Simulation summary

Q: What does HSE06+D3 give for Sr2CdGe2OS6 [P-421m]?
A: The ΔEf is -1.40 eV per atom.

Q: What does B3LYP give for inyoite (CaB3O3(OH)5·4H2O)?
A: The ΔEf is -1.63 eV per atom.

Measurements on ZrAl2 (P63/mmc) find a formation enthalpy of -162 kJ/mol (Knudsen effusion).
Task: estimate the revPBE result for C14 ZrAl2 [P63/mmc].
Answer: ΔEf -0.53 eV per atom

Measurements on CoCO3 (R-3c) find a formation enthalpy of -713 kJ/mol (298 K).
Q: What does r²SCANh give for CoCO3 [R-3c]?
A: The ΔEf is -1.53 eV per atom.

In the lab, ReCl3 (R-3m) shows a formation enthalpy of -264 kJ/mol (298 K).
Q: What does PBE+D3 give for ReCl3 [R-3m]?
A: The ΔEf is -0.77 eV per atom.

Task: estimate the LDA result for Tl2BiP2S7 [C2/c].
Answer: ΔEf -0.38 eV per atom

Measurements on Pb3O4 (P42/mbc) find a formation enthalpy of -171.7 kcal/mol, or -1.064 eV/atom (red lead, 298 K).
Q: What does r²SCAN give for Pb3O4 [P42/mbc]?
A: The ΔEf is -1.17 eV per atom.

Task: estimate the BLYP result for SrIn2O4 [Pnma].
Answer: ΔEf -1.98 eV per atom

Task: estimate the PBE result for chalcopyrite LiGaTe2 [I-42d].
Answer: ΔEf -0.63 eV per atom

Q: What does r²SCAN, corrected for spin-orbit coupling give for Sr2ZnSn2OS6 [P-421m]?
A: The ΔEf is -1.41 eV per atom.

As measured, ZrCl2 (phase not stated) has a formation enthalpy of -502 kJ/mol (298.15 K).
Task: estimate the vdW-DF-cx result for 3R-ZrCl2 [R3m].
Answer: ΔEf -1.89 eV per atom

Q: What does vdW-DF3-opt2 give for Cs3Cu2I5 [Pnma]?
A: The ΔEf is -1.03 eV per atom.

Measurements on MgTe (P63mc) find a formation enthalpy of -208 kJ/mol (powder, tabulated experimental enthalpy).
Task: estimate the r²SCAN result for wurtzite MgTe [P63mc].
Answer: ΔEf -1.06 eV per atom

Measurements on RbH (Fm-3m) find a formation enthalpy of -0.271 eV/atom (single crystal, 298 K).
Q: What does PBE+D3 give for NaCl-type RbH?
A: The ΔEf is -0.23 eV per atom.

Task: estimate the LAK result for NbAu2 [P6/mmm].
Answer: ΔEf -0.03 eV per atom

When MnTe2 (Pa-3) is measured, the formation enthalpy is -125.6 kJ/mol.
Task: estimate the r²SCAN, corrected for spin-orbit coupling result for pyrite-type MnTe2.
Answer: ΔEf -0.40 eV per atom